Calculated properties

compound & space group & functional & remark & result & experiment \\
\hline
CuFe2Ge & P-3m1, #164 & DFT (r2SCAN) & - & density 8.14 g/cm^3; energy above the lowest-energy combination of other phases 21 meV atom⁻¹; cohesive energy 4.31 eV per atom; electronic DOS g(EF) 0.38 per eV per atom & - \\
RuInNiLaO6 & P2/c, #13 & r²SCAN+U & - & max. atomic moment 1.67 Bohr magnetons; magnetisation μ0M 0.00 T; energy by which FM order is favored over the best competing order -27 meV per magnetic atom & - \\
La2SbO5 & P-1, #2 & the learned potential PET-MAD, at its own relaxed structure and not DFT's & - & mean atomic volume of the MLFF-optimized structure 15.94 Å3/atom; MLIP formation energy (MLIP-relaxed structures) -2.947 eV per atom; ΔE_MLIP vs. competing phases (all phases MLIP-relaxed) 49 meV atom⁻¹ & - \\
O12Al12F48 & P-1, #2 & r²SCAN+rVV10 & the magnetic order is undecided & max. atomic moment 0.29 Bohr magnetons; magnetisation μ0M 0.03 T; energy by which FM order is favored over the best competing order 0.0 meV per magnetic atom & - \\
Cu3Li7Na4SiTe9(510) & C2221, #20 & DFT (r2SCAN) & - & surface energy σ 0.3 J/m2 & - \\
Fe4DySi2 & Pnnm, #58 & DFT (r2SCAN) & - & formation energy from the elements -0.4 eV per atom & - \\
WAl2O6 & Pbcn, #60 & r²SCAN+U & - & computed bandgap energy 3.1 eV & - \\
WMn3O6 & Pc, #7 & r²SCAN+U & - & density 6.63 g/cm^3; energy above the lowest-energy combination of other phases 22 meV atom⁻¹ & - \\
PdMgC & P1, #1 & DFT (r2SCAN) & - & mean atomic volume 13 Å3/atom & - \\
MnRu2O6 & P42/mnm & DFT (r2SCAN) & - & computed bandgap energy 0.3 eV & - \\
SnNbCo2(112) & I4/mmm, #139 & DFT-PBEsol & - & surface energy σ 1.7 J/m2 & - \\
MnK2Te2 & Ibam, #72 & r²SCAN+rVV10 & - & total magnetic moment per atom 0.0 μB per atom & - \\
Ag2Ge2RuS5 & P1 & r²SCAN+rVV10 & - & mean atomic volume 20 Å3/atom & - \\
InTi2 & P63/mmc, #194 & DFT-PBEsol & - & formation energy from the elements -0.1 eV per atom & - \\
antiperovskite ZnMn3N & - & DFT (r2SCAN) & - & max. atomic moment 3.02 Bohr magnetons; magnetisation μ0M 0.00 T; Fermi-level spin polarization magnitude 0.00 %; energy by which FM order is favored over the best competing order -23 meV per magnetic atom & ordered moment = 1 μB (cubic, for Mn, 4.2 K, Mn II site) \\
PtCu4O5 & P42/m, #84 & r²SCAN+U+rVV10 & - & formation energy from the elements -0.8 eV per atom & - \\
NiCl2 & Pbcn, #60 & r²SCAN+U & - & max. atomic moment 1.67 Bohr magnetons; magnetisation μ0M 0.00 T; energy by which FM order is favored over the best competing order -37.4 meV per magnetic atom & NiCl2 (R-3m): ordered moment = 2.11 μB (for Ni) \\
NbAuSbTe4 & Cc, #9 & r²SCAN+rVV10 & - & total magnetic moment per atom 0.0 μB per atom & - \\
InZn3N3 & P2, #3 & DFT (r2SCAN) & - & formation energy from the elements 0.0 eV per atom & - \\
In3Ho2(210) & P4/m, #83 & DFT (r2SCAN) & - & surface energy σ 0.9 J/m2 & - \\
GaCuSrP2 & Imma, #74 & DFT (r2SCAN) & - & mean atomic volume 19 Å3/atom & - \\
rock-salt BaS & Fm-3m, #225 & derived from diffusion Monte Carlo on cohesion (with LDA's fixed nodes) and from the RPA on formation and cohesion (on r²SCAN's orbitals) & - & amount by which the random phase approximation underestimates the cohesive energy 0.12 eV per atom & - \\
SnMn3 & Pmmn, #59 & r²SCAN+rVV10 & - & mean atomic volume 16 Å3/atom & SnMn3 (P63/mmc): volume = 15.77 Å³/atom (diffraction) \\
HfScYSe5 & P1, #1 & r²SCAN+rVV10 & - & computed bandgap energy 0.0 eV & - \\
SnGa2Te & R3m, #160 & r²SCAN+rVV10 & - & total magnetic moment per atom 0.0 μB per atom & - \\
Zn & I4/mmm, #139 & DFT (r2SCAN) & - & total magnetic moment per atom 0.0 μB per atom & - \\
KLiMn5Cu2As5 & P4/nmm & DFT (r2SCAN) & - & mean atomic volume 19 Å3/atom & - \\
Mo2CuF8 & P2/m, #10 & r²SCAN+U & - & mean atomic volume 14 Å3/atom & - \\
Mg2LiSi4N7 & P21, #4 & hybrid DFT (HSE06) & - & computed direct gap Eg^dir 5.74 eV; density 3.11 g/cm^3; energy above the lowest-energy combination of other phases 40 meV atom⁻¹ & - \\
perovskite FeCaO3 & Pnma, #62 & r²SCAN+U & - & mean atomic volume 11 Å3/atom & - \\
V8Al2ScNaK2Si14O46 & P1, #1 & r²SCAN+U+rVV10 & - & mean atomic volume 17 Å3/atom & - \\
Th5CdAs4 & R-3m & r²SCAN+rVV10 & - & density 9.39 g/cm^3; energy above the lowest-energy combination of other phases 79 meV atom⁻¹; cohesive energy 5.77 eV per atom; electronic DOS g(EF) 0.56 per eV per atom & - \\